Computed values

- Sc-Ni-Pb compound Sc12Ni5Pb (Immm): r²SCAN volume 20 Å³/atom
- Ce3Al (P63/mmc): r²SCAN volume 26 Å³/atom [observed: volume 29.27 Å³/atom (diffraction)]
- AgMg2F5 (silver magnesium fluoride) (Cmcm): r²SCAN volume 12 Å³/atom
- Ba-Pt-Tl compound Ba3Pt8Tl (R3m): r²SCAN volume 21 Å³/atom
- Ag8BiRh7S16 (Cm): r²SCANh volume 20 Å³/atom
- Hf2TiNbO (hafnium titanium niobium oxide) (P4/mmm), spin-restricted: r²SCAN volume 17 Å³/atom
- Pd4CuGa (C2/m): r²SCAN volume 14 Å³/atom
- ordered LaSe1.75S0.25 (P1): optB88-vdW volume 26 Å³/atom
- α-quartz-type GaAsO4 (P3_121): r²SCAN volume 14 Å³/atom [observed: volume 13.61 Å³/atom (173 K, diffraction)]
- Mn-Co compound Mn3Co2 (R-3m): r²SCAN volume 12 Å³/atom
- Rb2Zn5As4 (rubidium zinc arsenide) (Cmcm): r²SCAN+rVV10 volume 22 Å³/atom [observed: volume 22.12 Å³/atom (173 K, diffraction)]
- Zr-Fe-Co compound Zr15Fe16Co16 (Imm2), spin-restricted: r²SCAN volume 14 Å³/atom